Simulation summary

## WTiS2Se2 (space group P-6m2), lattice parameters set to WNbS2Se2 values
DFT-PBE results
calculated band gap: 0.00 eV

## tetragonal Tl2Ba2CuO6
DFT-PBE results
density of states within about 0.4 eV of the Fermi level: 0.125 states/eV per atom

## C15 ZrZn2 (space group Fd-3m)
DFT-PBEsol results
volume: 16.1 Å³/atom
experimental value: volume 16.86 Å³/atom (diffraction)

## w-BN
PET-OMat-S (machine-learned potential) results
remark: doubtful: it includes the strain energy of another functional's geometry
formation energy: -1.25 eV/atom
experimental value: formation enthalpy -263.2 kJ/mol, or -1.364 eV/atom (powder, 298.15 K, fluorine bomb calorimetry)

## Rb2PbGeO4 (space group C2)
DFT-PBEsol results
volume: 21.2 Å³/atom

## LaCoAl4 (space group Pmma), under uniaxial strain of -1.6% in the [001] direction
DFT-PBEsol results
lattice constant a: 7.650 Å
lattice constant b: 4.042 Å
lattice constant c: 6.813 Å
density: 4.820 g/cm³
mean distance to the nearest neighbour: 2.528 Å
shortest distance from Co to its first shell of neighbours: 2.288 Å
experimental value: LaCoAl4 (Pmma): a = 7.701, b = 4.082, c = 7.023 Å (diffraction, on the paper's own axes); unstrained LaCoAl4 (orthorhombic, Pmma): density 4.61 g/cm³

## SnS (space group Fm-3m), lattice parameters set to SnSe values
DFT-PBE results
bulk modulus: 33 GPa
experimental value: unstrained SnS (alpha): bulk modulus 36.6 GPa

## Ga5AlN5P (space group Cm), under uniaxial strain of -0.5% in the [010] direction
DFT-PBE results
lattice constant a: 12.28 Å
lattice constant b: 3.301 Å
lattice constant c: 7.930 Å
density: 5.121 g/cm³
mean distance to the nearest neighbour: 1.988 Å
shortest distance from N to its first shell of neighbours: 1.927 Å

## hexagonal ZnTe (space group P63mc), under uniaxial strain of -2% in the [0001] direction
DFT-PBE results
volume: 30.4 Å³/atom
experimental value: unstrained ZnTe (P63mc): volume 27.59 Å³/atom (diffraction)

## Nb3MoS8 (space group P-6m2)
DFT (LDA) results
largest spin moment on one atom: 0.000 μB

## HfNiGe2 (space group Pmn21), -1.2% uniaxial strain along [001]
DFT-PBEsol results
longest distance from Hf to its first shell of neighbours: 3.150 Å
mean transverse strain: 0.251 %

## Zn2GaAl3O8 (space group Cm)
DFT-PBEsol results
remark: doubtful
hole mass (harmonic mean over directions): 1.447 m_e